First-principles data

1. ThW2Si2C (P4/mmm): DFT (r2SCAN) formation energy from the elements -0.44 eV atom⁻¹
2. rock-salt LaN (Fm-3m): DFT-PBE formation energy from the elements -1.27 eV atom⁻¹; vs measured: formation enthalpy -71.5 kcal/mol (298 K)
3. NiCuBe6 (P-6m2): DFT-PBE formation energy from the elements -0.16 eV atom⁻¹
4. trigonal EuMg2Sb2 (P-3m1, #164): r2SCAN+rVV10 formation energy from the elements -0.91 eV atom⁻¹
5. orthorhombic BaCuGe (Pnma, #62): DFT (r2SCAN) formation energy from the elements -0.46 eV atom⁻¹
6. orthorhombic NdTcSi (Pnma, #62): DFT (r2SCAN) formation energy from the elements -0.51 eV atom⁻¹
7. Pb3(AsO4)Br3 (R3m): HSE06+D3 formation energy from the elements -1.17 eV atom⁻¹
8. monoclinic Y2Be2SiO7 (P21, #4): DFT (r2SCAN) formation energy from the elements -3.39 eV atom⁻¹
9. NaCuSe (P63/mmc): DFT (r2SCAN) formation energy from the elements -0.73 eV atom⁻¹
10. antifluorite Rb2O (Fm-3m): r2SCAN+rVV10 formation energy from the elements -1.12 eV atom⁻¹; vs measured: formation enthalpy -339 kJ/mol (298 K, Kubaschewski thermochemical tables)
11. monoclinic NaInW2O8 (P2/c, #13): DFT (r2SCAN) formation energy from the elements -2.26 eV atom⁻¹
12. hexagonal LiBaP (P-6m2, #187): DFT (r2SCAN) formation energy from the elements -1.07 eV atom⁻¹
13. tetragonal Ra2BaTiO5 (P4/mmm, #123): DFT (r2SCAN) formation energy from the elements -3.05 eV atom⁻¹
14. cubic Mg2RuH6 (Fm-3m, #225): r2SCAN+rVV10 formation energy from the elements -0.41 eV atom⁻¹
15. tetragonal CsLaRu4As4 (P4/mmm, #123): DFT-PBE formation energy from the elements -0.58 eV atom⁻¹
16. tetragonal U2RuC2 (I4/mmm, #139), spin polarization neglected: DFT (r2SCAN) formation energy from the elements -0.28 eV atom⁻¹
17. EuScBi (I4/mmm): r2SCAN+rVV10 formation energy from the elements -0.86 eV atom⁻¹
18. FeCo2Ni (Fm-3m): DFT (r2SCAN) formation energy from the elements -0.02 eV atom⁻¹
19. trigonal PtB (P-3m1, #164): DFT-PBE formation energy from the elements -0.01 eV atom⁻¹
20. rock-salt LaP (Fm-3m, #225): DFT-PBE formation energy from the elements -1.59 eV atom⁻¹; vs measured: formation enthalpy -1.57 eV/atom (NaCl type)
21. tetragonal SrIrSi (I41md, #109): DFT (r2SCAN) formation energy from the elements -0.67 eV atom⁻¹
22. L10 PtZn (P4/mmm): DFT (r2SCAN) formation energy from the elements -0.63 eV atom⁻¹
23. CsCl-type ScPt: DFT (r2SCAN) formation energy from the elements -1.30 eV atom⁻¹; vs measured: formation enthalpy -209.6 kJ/mol, or -1.086 eV/atom
24. rhombohedral Rh4As3Te2 (R3m, #160): DFT (r2SCAN) formation energy from the elements -0.43 eV atom⁻¹